Simulation summary

With DFT (r2SCAN), we obtain for a dilute Sr solute in ScZr5N6 (space group C2/m) a solution energy of Sr of -0.21 eV, a Sr solution enthalpy at saturation of 1.16 eV and a change in supercell volume due to one Sr atom of 8.2 Å3.

Calculations on anatase titanium dioxide with DFT (r2SCAN) yield a V/N of 11.4 A^3/atom. As measured, TiO2 (I41/amd) has a volume of 11.36 Å³/atom (diffraction).

Calculations on PbBi8Ge5O24 (space group No. 82) with DFT (r2SCAN) yield a modulus of rigidity of 38 GPa and a Young's modulus (Y) of 90 GPa.

Calculations on Rb2SrV4O12 (space group No. 125) with r2SCAN+U yield a V/N of 17.7 A^3/atom.

Calculations on CaZnSe2 (space group P-4m2) with r2SCAN+rVV10 yield a ρ_calc of 3.89 g/cm³, an E_hull (compound itself excluded from the hull) of 263 meV atom⁻¹ and a cohesion energy of 3.65 eV per atom.

Calculations on Ti on Zr's site in ZrO2 (space group Pca21) with r2SCAN, against HSE06's band edges yield a depth of the donor charge transition level from the CBM of 4.61 eV, an acceptor charge transition level referenced to the VBM of 4.01 eV and an ionization energy of the deepest defect level, measured from the nearer band edge of 1.48 eV.

With r2SCAN+D4, we obtain for AlHS (space group No. 58) an exfoliation energy of 13.0 meV/Å^2 and an E_exf (no vdW term) of 4.1 meV/Å^2.

With DFT (r2SCAN), we obtain for the (010) surface of GeVO(PO4) (space group Pna21) a γ_surf of 0.46 J/m².

With DFT (r2SCAN), we obtain for MgCdO2 (space group No. 156) a modulus of rigidity of 31 GPa and a Young's modulus (Y) of 84 GPa.

With r2SCANh, we obtain for Mg16TeS15 (space group No. 217) a ρ_calc of 2.23 g/cm³ and an E_hull (compound itself excluded from the hull) of 42 meV atom⁻¹.

With DFT (r2SCAN), we obtain for Rh2InGa (space group No. 123) a ρ_calc of 10.81 g/cm³, an E_hull (compound itself excluded from the hull) of 9 meV atom⁻¹, a cohesion energy of 4.65 eV per atom and a density of states at the Fermi level of 0.30 per eV per atom.

Calculations on a (111) slab of Sc2CoIr5B2 (space group No. 127) (non-spin-polarized) with DFT (r2SCAN) yield a γ_surf of 2.40 J/m².